Task: estimate the evGW0 from r2SCAN result for monoclinic GaBrCl (#12).
Answer: evGW0 direct band gap 5.31 eV

Q: What does r²SCAN give for Zr3(CN2)N3 (Pmmm)?
A: The total magnetic moment per atom is 0.0 Bohr magnetons per atom.

Q: What does r2SCAN+rVV10 give for cinnabar-type mercury telluride?
A: The modulus of rigidity is 14 GPa and the Young's modulus E is 36 GPa.
When HgTe (F-43m) is measured, the shear modulus is 14.7 GPa and the Young's modulus is 39.4 GPa (290 K, Hill average from single-crystal stiffnesses).

Q: What does HSE06 give for orthorhombic Sr₃O₆S (#36)?
A: The ΔEf is -2.4 eV atom⁻¹.

Task: estimate the r²SCAN result for rhombohedral Ag₁₄Pd₃Eu₂ (#166) (remark: the magnetic order is undecided).
Answer: total magnetic moment per atom 0.7 Bohr magnetons per atom

Q: What does vdW-DF3-opt2 give for Sr6Pb12(OH)4S15Br2 (Cm)?
A: The volume is 24 Å³/atom.

Task: estimate the r²SCAN result for Al4Zr12N9 (P-62m).
Answer: modulus of rigidity 82 GPa and Young's modulus E 214 GPa

Task: estimate the G0W0@r2SCAN (with r2SCAN's spin-orbit coupling added) result for CdZn2SiAs2S2 (P-4m2).
Answer: calculated lowest direct G₀W₀ quasiparticle gap including SOC 1.43 eV and calculated G0W0+SOC direct–fundamental gap difference 0.00 eV

Q: What does r²SCAN give for orthorhombic Mg₃CuLuS₅ (#63)?
A: The total magnetic moment per atom is 0.0 Bohr magnetons per atom.

Task: estimate the HSE06 result for monazite-type yttrium phosphate.
Answer: calculated smallest direct gap 7.68 eV
Experiment gives YPO4 (I41/amd) an optical gap of 8.55 eV (powder, 7 K, exciton peak in VUV luminescence excitation spectrum).

Task: estimate the G0W0 with spin-orbit coupling result for tetragonal AlIn₂AgSb₂Te₂ (#115).
Answer: calculated electronic band gap 0.7 eV

Task: estimate the r2SCAN+rVV10 result for TlHf2AsSe2 (P-3m1).
Answer: total magnetic moment per atom 0.0 Bohr magnetons per atom

Task: estimate the RPBE result for a tetragonal Mn₅Si₂(110) slab (#92).
Answer: N adsorption energy (RPBE) -0.99 eV

Task: estimate the HSE06+D3 result for tetragonal N₈H₃₂MnO₃₂I₇ (#81).
Answer: volume 11 Å³/atom

Task: estimate the r²SCAN result for monoclinic Zr₁₀Lu₁₂GeSiO₄₂ (#8).
Answer: K0 113 GPa

Task: estimate the r²SCAN result for L21 InAu₂Y.
Answer: ΔEf -0.8 eV atom⁻¹